First-principles data

When Laves phase KBi2 is calculated with r2SCAN+rVV10, the atomic volume is 35.6 Å³ per atom.
We ran BLYP on Hg4ZnSe5 in R3m (-0.5% biaxial strain in the (0001) plane) and found that its atomic volume is 29.9 Å³ per atom.
When zinc-blende ZrC in F-43m is calculated with r2SCAN+rVV10, the atomic volume is 16.4 Å³ per atom. Experimentally, ZrC (Fm-3m) has a volume of 12.98 Å³/atom (298 K, diffraction).
We ran r2SCAN meta-GGA on Pb3S2Se in P-3m1 (+1.5% uniaxial strain along [0001]) and found that its atomic volume is 27.7 Å³ per atom.
When gray As in R-3m (-1.2% uniaxial strain along [1-100]) is calculated with SevenNet-l3i5+D3(BJ) (machine-learned potential), the atomic volume is 21.3 Å³ per atom. When unstrained As (R-3m) is measured, the volume is 21.52 Å³/atom (299 K, diffraction).
When TiTa2NbC4 in Cmmm is calculated with PET-OMat-S (machine-learned potential), the atomic volume is 11.0 Å³ per atom.
When RuGe in Pm-3m (-2.4% uniaxial strain along [001]) is calculated with DFT (PBE), the atomic volume is 14.0 Å³ per atom.
We ran r2SCAN+D3(BJ) on GeO2 in P6322 and found that its atomic volume is 17.4 Å³ per atom. Experimentally, GeO2 (P42/mnm) has a volume of 9.20 Å³/atom (diffraction).
We ran DFT (PBEsol) on Ta2N in P-31m and found that its atomic volume is 13.1 Å³ per atom.
When Al8Te2Se5S in Pm (+4.5% uniaxial strain along [100]) is calculated with PBE+D3(BJ), the atomic volume is 26.4 Å³ per atom.
We ran MACE-MPA-0 (machine-learned potential) on Cr2Fe2C in P4/mmm (+2% uniaxial strain along [001]) and found that its atomic volume is 10.8 Å³ per atom.
We ran DFT (PBEsol) on TiGeO4 in P21/c (-3% uniaxial strain along [100]) and found that its atomic volume is 9.8 Å³ per atom.